Calculated properties

We ran r2SCAN+U+rVV10 on MnHAsO3 (P-31m) and found that its D_calc is 3.42 g/cm3 and its formation energy with respect to competing phases is 9 meV atom⁻¹.
When double perovskite TaLa₂LiO₆ is calculated with DFT-HSE06, the magnetic moment per atom is 0.00 Bohr magnetons per atom.
When Si4P2S5 (P42/mcm) is calculated with DFT-HSE06, the magnetic moment per atom is 0.00 Bohr magnetons per atom.
We ran r2SCANh on GaAg₁₅BP₁₅N₃₂ (I-4, No. 82) and found that its D_calc is 6.28 g/cm3.
We ran DFT-r2SCAN on phenacite (beryllium orthosilicate) and found that its computed band gap E_g is 6.69 eV. Experiment gives Be2SiO4 (R-3) a band gap of 8.5 eV (single crystal, 300 K, estimate from VUV reflection and luminescence excitation spectra).
When SnCuKTe₂ (Pnma, No. 62) is calculated with r2SCAN+rVV10, the mean atomic volume is 31.7 Å³ per atom.
We ran r2SCAN+rVV10 on Sn₂Os₈Ta₃Sc₃ (Pm-3m, No. 221) (remark: with spin-orbit coupling) and found that its formation energy with respect to competing phases is 54 meV atom⁻¹.
When a (0001)-oriented BiSn₂Ba surface (R-3m, No. 166) is calculated with r2SCAN+rVV10, the WF is 3.52 eV.
When VPdCuO₆ (P-42₁m, No. 113) is calculated with DFT-r2SCAN, the maximum local moment m_max is 0.87 μB, the μ_0M is 0.00 T, the magnitude of the spin polarisation of the Fermi-level density of states is 0.00 % and the E(lowest non-FM order) − E(FM) is -86 meV per magnetic atom.
When Fe₁₂VO₃₂P₇ (P1, No. 1) is calculated with r2SCAN+U, the B_0 is 93 GPa.
When CdLa₂AsP₃ (P2₁, No. 4) is calculated with DFT-r2SCAN, the shear modulus G is 40 GPa and the elastic modulus is 100 GPa.
We ran r2SCAN+rVV10 on InZn₄Na₃F₁₂ (Pmc2₁, No. 26) and found that its computed band gap E_g is 2.66 eV.
We ran DFT-r2SCAN on ScMnAl (Imma) and found that its E_f is -0.40 eV/atom.
When a (310)-oriented SnBaAs₂ surface (I-42d, No. 122) is calculated with r2SCAN+rVV10, the surface energy σ is 0.67 J/m2.
When LuV2O6 (P-1) is calculated with DFT-HSE06, the computed band gap E_g is 2.35 eV.
When Ta3V2Si3C (P63/mcm) is calculated with DFT-r2SCAN, the D_calc is 10.26 g/cm3, the formation energy with respect to competing phases is -40 meV atom⁻¹, the cohesive energy is 6.79 eV/atom and the density of states at the Fermi energy is 0.52 per eV per atom.
We ran DFT-HSE06 on Mg₃Se₂S (Immm, No. 71) and found that its computed band gap E_g is 2.92 eV.
When Ra₃Ge₂Si₂Se (I4cm, No. 108) is calculated with r2SCAN+rVV10, the computed band gap E_g is 1.02 eV.
We ran DFT-r2SCAN on Y₃GeN₂ (P6₃/mmc, No. 194) and found that its shear modulus G is 82 GPa and its elastic modulus is 203 GPa.
When Mo₄N₅ (C2/m, No. 12) is calculated with DFT-r2SCAN, the mean atomic volume is 10.2 Å³ per atom.
We ran revTPSS on IrMg₂ (I4/mmm, No. 139) and found that its E_f is -0.21 eV/atom.
We ran DFT-r2SCAN on a (110)-oriented Al₂CuPN₄ surface (I-4, No. 82) and found that its surface energy σ is 2.76 J/m2.
We ran DFT (LDA) on WPbTe₃ (P-1, No. 2) and found that its ⟨γ⟩_Wulff is 0.28 J/m2, its area fraction of the dominant facet family in the Wulff shape is 64 %, its Wulff shape flatness is 3.47, its equilibrium crystal shape (ECS) elongation is 1.14 and its formation energy ΔE_f for a 5 nm crystallite is -0.093 eV/atom.
When a (10-10)-oriented α-zirconium surface (P6₃/mmc, No. 194) is calculated with DFT-r2SCAN, the WF is 3.75 eV. Measurements on Zr (α, P63/mmc) find a work function of 4.05 eV.
When the (100) surface of Na2Ti3O7 (P21/m) is calculated with DFT-r2SCAN, the surface energy σ is 0.63 J/m2.
We ran DFT-r2SCAN on Mo3Ni20B6 (Fm-3m) and found that its mean atomic volume is 9.8 Å³ per atom.
We ran DFT-r2SCAN on a (100)-oriented Co₂₁Sc₂B₆ surface (Fm-3m, No. 225) and found that its surface energy σ is 2.46 J/m2.
We ran DFT-r2SCAN on Au₂PtBaCs (Cmcm, No. 63) and found that its mean atomic volume is 31.7 Å³ per atom.
We ran DD-RSH-CAM with spin-orbit coupling on AlGaIn₂P₄ (P-42c, No. 112) and found that its computed excess of the smallest direct bandgap over the fundamental bandgap at the DD-RSH-CAM level is 0.00 eV.
We ran DFT-r2SCAN on BaAg2O4 (I41/a) and found that its mean atomic volume is 15.1 Å³ per atom.
We ran DFT-r2SCAN on PdCa₂C₆ (R-3m, No. 166) and found that its E_f is -0.20 eV/atom.
When a neutral N vacancy in HfTiN2 (P63/mmc) is calculated with DFT-r2SCAN, the change in total supercell magnetisation on introducing a vacancy is 0.00 μB.